Y2GeSiO7 [Cm, monoclinic] was studied in PBEsol0, where its computed energy gap equals 6.8 eV.
GaAl2N3 [P3m1, trigonal] (+3% equibiaxial strain in (0001)) was studied in PBE+D3(BJ), where its computed energy gap equals 2.6 eV. Measurements on GaAl2N3 (alloy, P63mc) find a band gap of 4.87 eV (film, optical transmittance and reflectance).
spinel Co3O4 (under biaxial strain of -4.5% in the (001) plane, other dimensions fixed) was studied in DFT-PBE, where its computed energy gap equals 0.2 eV.
Hg6SeS2Te3 [P31m, trigonal] (constrained to the Cd6SeS2Te3 lattice) was studied in hybrid DFT (HSE06), where its computed energy gap equals 0.0 eV.
Within SCAN, Pd6GeSi2 [P-6, hexagonal] is found to have a computed energy gap of 0.0 eV.
Within DFT-PBE, AgBS2 [I-42d, tetragonal] is found to have a computed energy gap of 2.0 eV.
ordered Ge0.5Sn0.5O [P21/m, monoclinic] was studied in HSE06@PBE, where its computed energy gap equals 1.2 eV.
NbFe6Ge6 [P6/mmm, hexagonal] (ferromagnetic (0001) planes stacked antiferromagnetically) was studied in DFT-PBE, where its computed energy gap equals 0.0 eV.
Na2Nb4O11 [C2/m] was studied in PBE0, where its computed energy gap equals 5.0 eV. In experiments on Na2Nb4O11 (C2/c), the band gap is 3.6 eV (powder).
Within GW (G0W0 from PBE), Li2TaNbO6 [R3, rhombohedral] (at a pressure of 8 GPa) is found to have a computed energy gap of 5.2 eV.
RuSi [F-43m, cubic] was studied in GW (G0W0 from PBEsol), where its computed energy gap equals 0.4 eV. Experiment gives RuSi (P213) a band gap of 0.26 eV (electrical transport).
Li2Zn2NP [R3m, rhombohedral] was studied in DFT-PBEsol, where its computed energy gap equals 0.0 eV.
Within HSEsol, BaWO4 [I41/a, tetragonal] (at a pressure of 6 GPa) is found to have a computed energy gap of 6.3 eV.
Within DFT (r2SCAN), Hf2ZrTiO8 [Cm] (at 8 GPa) is found to have a computed energy gap of 3.4 eV.
Within DFT-PBE, baddeleyite-type TiO2 [P21/c] is found to have a computed energy gap of 2.3 eV. Experiment gives TiO2 (phase not stated) a band gap of 3.05 eV (at T above 800 K).
Within AM05, Ti3Mn [Pm-3m] is found to have a computed energy gap of 0.0 eV.
Within HSE06@PBE, LiNbO3-type ZnGeO3 [R3c, rhombohedral] (under biaxial strain of +2% in the (0001) plane, other dimensions fixed) is found to have a computed energy gap of 3.0 eV.
Within DFT-PBE, InS [I4/mcm, tetragonal] (-0.75% [001] uniaxial strain) is found to have a computed energy gap of 0.3 eV. As measured, unstrained InS (orthorhombic, Pnnm) has a band gap of 1.9 eV.
Cs2CuBiCl6 [Fm-3m] (on the lattice of Cs2CuInCl6) was studied in DFT (r2SCAN), where its computed energy gap equals 1.2 eV.
Within DFT-PBE, W3Mo2C5 [Cm] (+1.5% biaxial strain in the (100) plane) is found to have a computed energy gap of 0.0 eV.
w-BN [P63mc, hexagonal] (+1% equibiaxial strain in (10-10)) was studied in GW (G0W0 from PBE), where its computed energy gap equals 6.7 eV. Experimentally, unstrained BN (hexagonal, P63/mmc) has a band gap of 6.4 eV (approximate).
Within HSE06+D3(BJ)-ATM, In2WO6 [P42/mnm, tetragonal] (-2% equibiaxial strain in (001)) is found to have a computed energy gap of 2.9 eV.
CdPtAs2 [R3m, rhombohedral] was studied in PW91, where its computed energy gap equals 0.0 eV.
Within mBJ, scrutinyite-type SnO2 (-0.75% [100] uniaxial strain) is found to have a computed energy gap of 2.9 eV. Experiment gives SnO2 (Pbcn) a band gap of 3.74 eV (film, optical transmission).